When Fe2B (I4/mcm) is measured, the ordered moment is 1.9 μB (tetragonal CuAl2-type, for Fe). GGA-PBEsol predicts that CuAl2-type Fe2B has an average DOS within approximately ±0.4 eV of the Fermi level of 0.861 states/eV per atom, a spin polarization near E_F of -7.44 % and a largest local magnetic moment (spin contribution) of 1.754 μ_B.
r²SCAN+D3(BJ) predicts that orthorhombic NbMo3S4Se4 (space group Pmm2, orthorhombic) has an average DOS within approximately ±0.4 eV of the Fermi level of 0.317 states/eV per atom.
PET-MAD-S 1.6 (machine-learned potential) gives orthorhombic Zn8N4H3F (space group C222, orthorhombic) a maximum phonon frequency at Γ (simulation cell) of 957.0 cm^-1.
TM gives a neutral Li interstitial in InB4Sb5 (space group Cm) (30-atom cell, from the pure elements) (remark: doubtful: it includes the strain energy of another functional's geometry) a formation energy of 0.21 eV.
r2SCAN meta-GGA gives orthorhombic CsAlH2(100) (space group Cmcm, orthorhombic) (5.9 Å film) a specific surface energy of 0.30 J/m².
r2SCAN meta-GGA predicts that Mo substituting for V (site 1 of 3) in V10Ga6C (space group P-31m) (1 in 20) has a unit cell dimension a of 7.310 Å, a lattice parameter c of 4.883 Å, a ⟨d_NN⟩ (dopant site, 8-fold coordination) of 2.552 Å and a change in cell volume per atom of 0.771 %.
DFT-LDA predicts that the (100) surface of WFePt2 (space group I4/mmm) (7.5 Å film) (remark: doubtful: it includes the strain energy of another functional's geometry) has a specific surface energy of 2.99 J/m².
DFT-LDA predicts that orthorhombic TaNiGe (space group Pnma, orthorhombic) (remark: doubtful: it includes the strain energy of another functional's geometry) has a formation energy of -0.46 eV/atom.
GAM predicts that Ti2NbPt3 (space group Imma) has a net magnetization of 0.00 μB/atom.
HSE06 hybrid DFT predicts that Cu3InTiSe4 (space group P-43m) has a cell volume per atom of 24.9 Å^3/atom.
HSE06 hybrid DFT predicts that a nitrogen substitutional on sulfur in a sheet of Ga2SeS (1 in 8) has a VBM depth below vacuum of 6.36 eV.
r2SCAN meta-GGA predicts that tetragonal Cs2HfCl5I (space group I4mm, tetragonal) has an elastic stiffness coefficient c33 of 15.23 GPa, an elastic stiffness coefficient c44 of 7.65 GPa, a Poisson's ratio (Hill) of 0.264, a longitudinal wave speed c_L in a polycrystal of 2.213 km/s, a polycrystalline transverse sound velocity of 1.252 km/s and an elastic-constant Debye temperature T_D of 127.0 K.
HSE12s predicts that monoclinic CuCdGaS3(010) (space group Cm, monoclinic) (7.7 Å film) has a theoretical minimum direct band gap of 2.628 eV.
PET-OMat-S (machine-learned potential) predicts that a neutral vacancy on the zinc sublattice (8-fold site) in tetragonal Mg5PtZn4 (space group P4/mmm, tetragonal) (40-atom cell, from the pure elements) (remark: doubtful: it relaxed to a cell whose proportions differ from the given one's by over 8%) has a formation energy of 0.34 eV.
HSE06 hybrid DFT predicts that a neutral N vacancy (next to 4 Hf and 2 Sc) in ScHf3N4 (space group Pm-3m) (32-atom cell) has an average DOS within approximately ±0.4 eV of the Fermi level of 0.260 states/eV per atom.
r2SCAN meta-GGA gives a neutral Pd-on-Al antisite in Pd4In3Al (space group P4/mmm) (32-atom cell) a mean outward relaxation of the nearest neighbours around the defect of 0.103 Å and a greatest distance moved by any host atom of 0.135 Å.
PET-OMat-S (machine-learned potential) gives Ru substituting for Ta in 2H-TaSe2 (space group P63/mmc) (1 in 8) (remark: doubtful: it includes the strain energy of another functional's geometry) a substitution energy of 0.69 eV.
optB88-vdW gives TaTi2C3 (space group P-3m1) a theoretical energy band gap of 0.00 eV.
r2SCAN meta-GGA gives Ti4W4Co4Ni3Pt (space group Immm) a volumetric mass density of 12.07 g/cm^3, a mean nearest-neighbour (NN) spacing of 2.562 Å, a unit cell dimension a of 7.247 Å, a length of lattice vector b of 7.454 Å, a lattice parameter c of 7.813 Å and a mean Pt–neighbor distance (12 nearest neighbors) of 2.691 Å.
SevenNet-l3i5 (machine-learned potential) gives orthorhombic CsAg2Br2Cl (space group Ama2, orthorhombic) a VRH shear modulus G of 3.83 GPa, an E_VRH of 10.00 GPa, a maximum phonon frequency at Γ (simulation cell) of 221.8 cm^-1, a ΔE_mix vs. Cmcm CsAg2Br3 and Cmcm CsAg2Cl3 of -1.369 meV atom⁻¹, a Poisson's ratio (Hill) of 0.305 and a longitudinal wave speed c_L in a polycrystal of 1.808 km/s.
GGA-PBEsol predicts that a neutral vacancy on the tellurium sublattice (site 3 of 5) in monoclinic Cu4GaTe5 (space group Cm, monoclinic) (30-atom cell, from the pure elements) has a formation energy of 1.39 eV.
MACE-MPA-0 (machine-learned potential) gives monoclinic Ti3Ir2CoInGaAl (space group Pm, monoclinic) a VRH shear modulus G of 60.73 GPa, an E_VRH of 160.3 GPa, a maximum phonon frequency at Γ (simulation cell) of 315.6 cm^-1, a ΔE_mix vs. Amm2 Ti3Ir2CoGa2Al and Amm2 Ti3Ir2CoIn2Al of 0.869 meV atom⁻¹, a Poisson's ratio (Hill) of 0.320 and a longitudinal wave speed c_L in a polycrystal of 4.896 km/s.
DFT-LDA predicts that the (11-20) surface of Au2AgZn (space group R-3m) (7.2 Å film) has a workfunction of 4.54 eV.
rSCAN predicts that Ba2SrCaO4 (space group P4/mmm) has an electron effective mass of 0.53 m_e.